{"compound": "TiMoAlC", "space_group": "P-3m1", "method": "PET-OMat-S (machine-learned potential)", "remark": "without LO-TO splitting", "highest zone-center phonon frequency [cm⁻¹]": 655}
{"compound": "PtPb4", "space_group": "P4/nbm", "system": "-1.5% biaxial strain in the (100) plane", "measured": "unstrained PtPb4 (P4/nbm): volume 26.55 Å³/atom (diffraction)", "method": "SevenNet-0 (machine-learned potential)", "volume [Å³ per atom]": 28.3}
{"compound": "lutetium scandium oxide", "space_group": "R3m", "method": "DFT (PBE)", "formation energy [eV per atom]": -3.49}
{"compound": "Mn2IrCu", "space_group": "Pmmm", "system": "-1.2% uniaxial strain along [100]", "method": "PET-OMat-S (machine-learned potential)", "volume [Å³ per atom]": 12.7}
{"compound": "O3-NaScO2", "space_group": "R-3m", "system": "+4.5% biaxial strain in the (0001) plane", "method": "DFT (PBE)", "calculated smallest direct gap [eV]": 4.396}
{"compound": "SmMn4Cu5Si4", "space_group": "I4/mcm", "method": "DFT (PBE)", "volume [Å³ per atom]": 13.6}
{"compound": "KZnSb", "space_group": "P6_3mc", "measured": "KZnSb (P63/mmc): volume 31.24 Å³/atom (diffraction)", "method": "PET-OMAD-S (machine-learned potential)", "volume [Å³ per atom]": 34.2}
{"compound": "zirconium(IV) selenide", "space_group": "P4_2/nmc", "method": "GFN1-xTB (tight binding)", "energy relative to the P21/c structure [meV/atom]": 78.17}
{"compound": "Cu2CoNi", "space_group": "Fm-3m", "system": "at 6 GPa", "method": "DFT (PBEsol)", "density of states within about 0.2 eV of the Fermi level [states/eV per atom]": 1.325, "spin polarisation near the Fermi level [%]": -77.82, "largest spin moment on one atom [μB]": 1.534}
{"compound": "ordered Sn0.5Ge0.25Si0.25O2", "space_group": "I-4", "method": "DFT (PBEsol)", "shear modulus (Hill average) [GPa]": 57.64, "Young's modulus (Hill average) [GPa]": 157.7, "elastic constant C11 [GPa]": 363.6, "elastic constant C12 [GPa]": 201.8, "elastic constant C13 [GPa]": 132.6}
{"compound": "TaNbV2O10", "space_group": "P4", "method": "DFT (PBEsol)", "shear modulus (Hill average) [GPa]": 50.23, "Young's modulus (Hill average) [GPa]": 119.2, "elastic constant C11 [GPa]": 162.4, "elastic constant C12 [GPa]": -10.73, "elastic constant C13 [GPa]": 32.26}
{"compound": "PbSnO2", "system": "2D sheet, +1% biaxial strain in its plane", "method": "DFT (PBE)", "remark": "doubtful", "ionization potential [eV]": 5.48}
{"compound": "MgZnAsCl", "space_group": "P3m1", "system": "at 3 GPa", "method": "HSE06 hybrid DFT", "calculated band gap [eV]": 0.43}
{"compound": "LaTaTe", "space_group": "P4/nmm", "system": "at 8 GPa", "method": "r2SCAN meta-GGA", "density of states within about 0.2 eV of the Fermi level [states/eV per atom]": 1.393}
{"compound": "MnCo3", "space_group": "P4/mmm", "system": "-1% biaxial strain in the (001) plane", "method": "DFT (PBEsol)", "remark": "doubtful", "density of states within about 0.2 eV of the Fermi level [states/eV per atom]": 1.104}
{"compound": "yttrium orthotantalate", "space_group": "P-4m2", "method": "vdW-DF", "remark": "doubtful", "mean electron effective mass [electron masses]": 0.73}